Calculated properties

Within PBE+D3, SnGeO4(110) surface (I4_1md) (4.7-Å-thick slab) is found to have a calculated bandgap of 1.9 eV. θ-aluminium oxide(100) surface (11.6-Å-thick slab) was studied in HSE06@PBE, where its calculated bandgap equals 6.1 eV. Experimentally, bulk Al2O3 (θ, C2/m) has a band gap of 7.4 eV. Within PBE+D3, thortveitite-type cadmium pyroarsenate(110) surface (16.7-Å-thick slab) is found to have a calculated bandgap of 1.8 eV. cesium scandium molybdate (CsScMo2O8) (P-3m1) was studied in r²SCAN, where its calculated bandgap equals 4.1 eV. Within WC, the (100) surface of HfO2 (P42/nmc) (3.6 Å film) is found to have a calculated bandgap of 3.8 eV. In the lab, bulk HfO2 (phase not stated) shows a band gap of 5.8 eV (approximate). An ultrathin sheet of antimony tritelluride (Sb2Te3) (Pnma) (1-layer slab) was studied in HSE06@PBE, where its calculated bandgap equals 1.2 eV. In experiments on bulk Sb2Te3 (layered quintuple-layer structure, R-3m), the band gap is 0.2 eV (scanning tunneling spectroscopy). Within HSE, Na4Br3Cl (Pm-3m) is found to have a calculated bandgap of 5.7 eV. zinc-blende gallium(III) phosphide(110) surface (3.9-Å-thick slab) was studied in GGA-PBE, where its calculated bandgap equals 1.9 eV. In the lab, bulk GaP (zincblende, F-43m) shows a band gap of 2.25 eV (300 K). The (10-10) surface of ThRh2 (P63/mmc) (8.1 Å film) was studied in GGA-PBEsol, where its calculated bandgap equals 0.0 eV. ThSbTe(100) surface (P4/nmm) (8.8-Å-thick slab) was studied in r²SCAN, where its calculated bandgap equals 0.6 eV. The (100) surface of stishovite (silicon dioxide) (P4_2/mnm) (8.4-Å-thick slab) was studied in HSE06@PBE, where its calculated bandgap equals 6.5 eV. Experiment gives bulk SiO2 (P42/mnm) an optical gap of 8.75 eV (single crystal, 290 K, optical absorption threshold). germanium diselenide (GeSe2) (P3_121) was studied in HSE06@PBE, where its calculated bandgap equals 1.7 eV. In the lab, GeSe2 (P21/c) shows a band gap of 2.74 eV (at an unstated temperature). Within GGA-PBE, HfTaC2(110) surface (P4/mmm) (4.6-Å-thick slab) is found to have a calculated bandgap of 0.0 eV. Within LDA, Cd3SeTe2 (Imm2) is found to have a calculated bandgap of 0.3 eV. Within HSE06@PBE, an ultrathin sheet of WSSe (P3m1) (1-layer slab) is found to have a calculated bandgap of 2.4 eV. Experiment gives WSSe (P3m1) an optical gap of 1.9 eV (film, 1 layer, 0 K, photoluminescence). Within BLYP, demicheleite-(I) (bismuth sulfide iodide) is found to have a calculated bandgap of 1.8 eV. In the lab, it shows a band gap of 1.63 eV (band-edge photoluminescence peak at room temperature). LaYAl2O6 (R32) was studied in HSE06@PBE, where its calculated bandgap equals 6.7 eV. Within GGA-PBE, NiCuAl(11-20) surface (P3m1) (4.0-Å-thick slab) is found to have a calculated bandgap of 0.0 eV. Within PBE0@PBE, the (100) surface of Na3PSe4 (P-421c) (11.1 Å film) is found to have a calculated bandgap of 3.2 eV. Within GGA-PBEsol, HgPb3S4 (Pm-3m) is found to have a calculated bandgap of 0.0 eV. An ultrathin sheet of Hf4S4TeSe3 was studied in PW91, where its calculated bandgap equals 0.4 eV. Ta3B2(100) surface (P4/mbm) (6.2-Å-thick slab) was studied in r²SCAN, where its calculated bandgap equals 0.0 eV. Within HSE06@PBE, the (101) surface of KAlTe2 (I4/mcm) (10.7 Å film) is found to have a calculated bandgap of 2.7 eV. Within GGA-PBEsol, ZrTiSiGe(001) surface (P2_1/m) (13.6-Å-thick slab) is found to have a calculated bandgap of 0.0 eV.